Simulation summary

formula & symmetry & system & functional & remark & result & observed \\
\hline
SrSiAs$_{2}$O$_{8}$ & - & (100)-oriented slab, thickness t ≈ 12 Å (ordered-cell indices), Se substitution at the outermost O sites & optB88-vdW & - & work function Φ 6.56 eV & - \\
ZrGa2-type TiAl$_{2}$ & - & - & DFT-r2SCAN & - & a-axis lattice constant 3.915 Å; b 12.09 Å; c-axis length 3.980 Å & a = 3.959, b = 12.094 Å (diffraction, on the paper's own axes) \\
Sr$_{2}$Sn$_{3}$O$_{8}$ & #12 & P replacing O (P$_{\mathrm{O}}$) (site 2 of 3), 1/16 substitution & r2SCAN+rVV10 & - & calculated maximum gap around the Fermi energy 0.887 eV; calculated energy gap between occupied and unoccupied states 0.887 eV & - \\
HfSn2PtS8 & C2/m & Ga substituting for Sn, 1 in 4 & DFT-r2SCAN & - & calculated maximum gap around the Fermi energy 0.912 eV; calculated energy gap between occupied and unoccupied states 0.000 eV & - \\
SrRuPb2O6 & P21/c & (001) surface, 12.4 Å film & DFT-HSE06 & - & average DOS within approximately ±0.2 eV of the Fermi level 0.081 states/eV per atom; spin polarization around the Fermi energy -59.91 %; largest local magnetic moment (spin contribution) 1.689 μ_B & - \\
ordered Hf$_{0.5}$Ti$_{0.5}$Te$_{0.5}$SSe$_{0.5}$ & #1 & - & DFT (LDA) & - & average DOS within approximately ±0.4 eV of the Fermi level 0.308 states/eV per atom & - \\
Sr$_{2}$MgAg$_{3}$Bi$_{4}$ & #21 & Hf replacing Sr (Hf$_{\mathrm{Sr}}$), 1/6 substitution & mBEEF & - & average DOS within approximately ±0.4 eV of the Fermi level 0.215 states/eV per atom & - \\
La2Au4Ga3Al & C222 & - & DFT-r2SCAN & - & average DOS within approximately ±0.4 eV of the Fermi level 0.471 states/eV per atom & - \\
YIrSi$_{3}$ & #107 & Ge replacing Si (Ge$_{\mathrm{Si}}$) (5-fold site), 1/15 substitution & r2SCAN+D3(BJ)+SOC & - & average DOS within approximately ±0.4 eV of the Fermi level 0.261 states/eV per atom & - \\
TiPd$_{8}$ & #139 & - & BLYP & doubtful: it includes the strain energy of another functional's geometry & E$_{f}$ -0.32 eV per atom & - \\
AgZn2GaO4 & I-42m & - & DFT-PBEsol & - & V/N 12.5 Å³/atom & - \\
KPbBi & P63mc & (11-20) surface, 9.3 Å film & DFT-PBEsol & - & surface energy σ 0.28 J/m² & - \\